Calculated properties

PET-OMat-S (machine-learned potential) predicts that Ru7Co in Im-3m (remark: without LO-TO splitting) has a maximum zone-center phonon frequency (no LO-TO splitting) of 209 cm-1.
PBEsol predicts that Al2Ni3Mn in P4/mmm (remark: without LO-TO splitting) has a maximum zone-center phonon frequency (no LO-TO splitting) of 343 cm-1.
PBE gives Mg2PBr in P3m1 (remark: without LO-TO splitting) a maximum zone-center phonon frequency (no LO-TO splitting) of 323 cm-1.
PBEsol predicts that zinc-blende Si0.5Ge0.5 in F-43m (-1% biaxial strain in the (001) plane) (remark: without LO-TO splitting) has a maximum zone-center phonon frequency (no LO-TO splitting) of 413 cm-1. In experiments on Si0.5Ge0.5 (diamond-type random alloy, Fd-3m), the highest zone-centre phonon is 490 cm⁻¹ (film, 300 K, Raman scattering).
PBEsol predicts that ScY3P4 in Pm-3m (remark: without LO-TO splitting) has a maximum zone-center phonon frequency (no LO-TO splitting) of 309 cm-1.
rVV10 gives SnO in Pmn21 (-3% biaxial strain in the (010) plane, other dimensions held) (remark: without LO-TO splitting) a maximum zone-center phonon frequency (no LO-TO splitting) of 450 cm-1.
PET-OMAD-S (machine-learned potential) gives Ga6InSb7 in R3m (remark: without LO-TO splitting) a maximum zone-center phonon frequency (no LO-TO splitting) of 215 cm-1.
MACE-MPA-0 (machine-learned potential) predicts that Fe4DyLu in F-43m (remark: without LO-TO splitting) has a maximum zone-center phonon frequency (no LO-TO splitting) of 249 cm-1.